Formula  Symmetry  Case  Theory  Remark  Result  observed
Zr2Ir  I4/mmm  -  PBEsol  -  resistivity–mean free path product in the basal plane 12.36 10⁻¹⁶ Ω m²; c-axis resistivity–mean free path product 10.22 10⁻¹⁶ Ω m²  -
TiTaGe2  Pmmm  -  PET-OMAD-S (machine-learned potential)  without LO-TO splitting  highest optical phonon frequency at Γ 246 1/cm  -
TiMo3Si2C6  P3m1  -0.75% strain applied along the [0001] axis  r2SCAN  -  average Poisson strain 0.238 %  -
ordered Mg0.4Hg0.2Zn0.4O  R3m  -  LDA  -  mean atomic volume 12.4 Å3/atom  -
Ti3C2N  P-3m1  on the lattice of Zr3C2N  PBEsol  -  DOS near EF (about ±0.2 eV) 0.305 states/eV per atom  -
CoSn2 (cobalt distannide)  I4/mcm  -  PBEsol  -  mean atomic volume 17.7 Å3/atom  volume = 18.42 Å³/atom (diffraction)
Pt4AgTiCu4  Pmmm  under 20 GPa pressure  r2SCAN  -  longest Pt–X distance (X = first-shell neighbor) 2.806 Å; volume strain εV -8.069 %  -
Rb2KTcO4  I-4  under 10 GPa pressure  r2SCAN  -  mean atomic volume 16.4 Å3/atom  -
Be5Co  F-43m  -  OFR2  -  heat of formation -0.17 eV atom⁻¹  -
Ba2ScAlO5  Imma  -  r2SCAN  -  heat of formation -3.37 eV atom⁻¹  -
Sr4NiPtCu2P4  Imm2  +2% biaxial strain in the (001) plane  PBEsol  -  minimum optical phonon frequency ω_min at the Γ point (imaginary modes negative) 72.40 1/cm  -
TiMnSb  P4/nmm  -  r2SCAN  -  mean atomic volume 17.1 Å3/atom  -
ThCr2Si2-type GdIr2Si2  -  +2% biaxial strain parallel to (001), zero out-of-plane strain  LDA+U  -  DOS near EF (about ±0.4 eV) 0.361 states/eV per atom; maximum atom-resolved spin moment 6.931 Bohr magnetons  -
CaRhNiGe2  I-4m2  keeping the CaRhNiSi2 lattice  SOGGA  -  DOS near EF (about ±0.2 eV) 0.566 states/eV per atom  -
Hf2Sn  P63/mmc  -  HISS  without LO-TO splitting  highest optical phonon frequency at Γ 187 1/cm  -
rhombohedral Ca3SiO5  R3m  -1.2% biaxial strain in the (10-10) plane  PBEsol  -  ΔE vs. the undeformed cell 2.312 meV per atom; half-trace of the in-plane stress tensor (compression negative) -2.333 GPa  -